Simulation summary

mitrofanovite Pt₃Te₄, +0.8% (0001) biaxial strain / PBE+D3(BJ) / volume per atom: 23.2 Å3/atom; vs measured: unstrained Pt3Te4 (R-3m): volume 23.21 Å³/atom (diffraction)
Ge2 In2 S1 Te4 (#8) / LDA / DOS near EF (about ±0.2 eV): 0.349 states/eV per atom
Fe1 Mn1 (#221) / WC / Debye temperature (elastic): 540.9 K
Br1 Cl1 F2 Pb2 (#99) / GGA-PBE / a: 4.158 angstrom / cell length c: 7.789 angstrom / ρ: 7.002 g/cm³ / nearest-neighbor distance averaged over all atoms: 2.762 angstrom / shortest bond length from Pb to its first coordination sphere: 2.544 angstrom / largest Pb–ligand distance in the first coordination shell: 2.598 angstrom
ordered LiTa₀.₅Nb₀.₅O₃ (#146), +2% (0001) biaxial strain / GGA-PBE / calculated direct band gap: 4.062 eV
La1 O3 Y1 (#156), +0.75% uniaxial deformation along [0001] / PET-OMAD-S+D3(BJ) (machine-learned potential) / lowest zone-center optical phonon frequency (negative if imaginary): 142.6 cm⁻¹
ordered Ta₃.₅Nb₀.₅CN (#6), -1.2% (010) biaxial strain / MACE-MPA-0 (machine-learned potential) / volume per atom: 13.4 Å3/atom
O5 Sn1 W1 (#6) / GGA-PBE (remark: doubtful: it includes the strain energy of another functional's geometry) / formation energy per atom: -1.69 eV/atom
O4 Sc1 Ta1 (#13), lattice fixed to that of LuTaO₄ / GGA-PBE (remark: doubtful) / electron effective mass: 2.16 mₑ
Ca1 Mn2 Se4 (#227) / MACE-MPA-0 (machine-learned potential) / volume per atom: 25.2 Å3/atom
ScGe2SbTe5 (P3m1), -2.4% biaxial strain in the (0001) plane / rev-vdW-DF2 (remark: doubtful: the gap is so narrow that the bands may be inverted) / electron effective mass: 0.55 mₑ
ZrSi3O8 (Fmm2) / GGA-PBE / ρ: 2.010 g/cm³ / nearest-neighbor distance averaged over all atoms: 1.651 angstrom / a: 5.487 angstrom / lattice constant b: 13.02 angstrom / cell length c: 14.03 angstrom / average distance from the Zr site to its 4 nearest neighbors: 1.949 angstrom
Ti4CN3 (C2/m), -1% biaxial strain in the (010) plane / GGA-PBEsol / DOS near EF (about ±0.2 eV): 0.367 states/eV per atom
ordered Sn₀.₇₅Si₀.₂₅O₂ (#148), +1.5% (101̄0) biaxial strain / HSE06@PBE / calculated direct band gap: 2.259 eV
ordered KTa₀.₅Nb₀.₅O₃ (#123), -0.5% (110) biaxial strain / PET-MAD-S 1.6 (machine-learned potential) / lowest zone-center optical phonon frequency (negative if imaginary): -183.9 cm⁻¹
Co2 Ni1 P2 Rh1 (#189) / GGA-PBEsol (remark: doubtful) / DOS near EF (about ±0.4 eV): 0.809 states/eV per atom / spin polarization near EF: -38.75 %
Al1 N2 P1 (#187), lattice fixed to that of AlBN₂ / PBE+D3(BJ) / DOS near EF (about ±0.2 eV): 0.312 states/eV per atom / average Fermi velocity: 7.063 10⁵ m/s
SnGe (P63mc) / r²SCAN / ρ: 5.522 g/cm³ / nearest-neighbor distance averaged over all atoms: 2.651 angstrom / a: 4.321 angstrom / cell length c: 7.117 angstrom / minimum Sn–neighbor distance d_min: 2.651 angstrom
GeSi2C2 (R3m), at 6 GPa / GFN1-xTB (tight binding) / DOS near EF (about ±0.2 eV): 0.220 states/eV per atom
Br6 Cd1 Ge1 (#146) / PBE+D3(BJ) / volume per atom: 29.6 Å3/atom
B1 YBi / r²SCAN / volume per atom: 31.7 Å3/atom
Al1 Cr4 Cu1 S8 (#216), +1% (111) biaxial strain / GGA-PBEsol (remark: doubtful) / DOS near EF (about ±0.4 eV): 0.127 states/eV per atom / spin polarization near EF: 29.38 %
Al2 Ba1 O6 Zr1 (#123) / rSCAN / electron effective mass: 0.66 mₑ
Ru1 Se2 (#194) / PBE+D3(BJ) / volume per atom: 19.6 Å3/atom; vs measured: Ru1 Se2 (Pa-3): volume 17.42 Å³/atom (diffraction)
ordered CuBr₁.₅I₀.₅ (#187) / LDA / ρ: 5.420 g/cm³ / nearest-neighbor distance averaged over all atoms: 2.443 angstrom / a: 4.137 angstrom / cell length c: 10.20 angstrom / average distance from the Cu site to its 5 nearest neighbors: 2.454 angstrom
CsCl-type SiCo (Pm-3m) / r²SCAN (remark: doubtful: the cell is unstable against strain in DFT) / vL (polycrystal): 6.976 km/s / shear sound speed (polycrystalline): 3.563 km/s / Debye temperature (elastic): 541.9 K; vs measured: SiCo (B20, P213): Debye temperature 625 K (from elastic constants)
As2 Cl2 Cr1 W1 (#187) / PBE+D3(BJ) / volume per atom: 17.1 Å3/atom
ordered Ta₀.₅Nb₀.₅N (#164), -1.2% (0001) biaxial strain / PET-OMAD-S (machine-learned potential) / ΔE vs. the undeformed cell: 5.855 meV/atom / mean in-plane stress σ∥ (positive = tensile): -7.709 GPa
Hf2 In1 Li1 O6 (#146), +1% uniaxial deformation along [0001] / WC / ΔE vs. the undeformed cell: 0.585 meV/atom / uniaxial stress σ (positive in tension): 1.532 GPa
Al1 Cu1 Te2 (#122) / LDA / volume per atom: 26.0 Å3/atom
ordered Zr₀.₅Hf₀.₅O₂ (#4) / TPSS / calculated direct band gap: 3.986 eV
Al1 In1 O3 (#155), uniaxial strain ∥ [0001]: +2.25%, transverse dimensions constant / r²SCAN (remark: doubtful) / directionally averaged hole effective mass (harmonic mean): 1.763 mₑ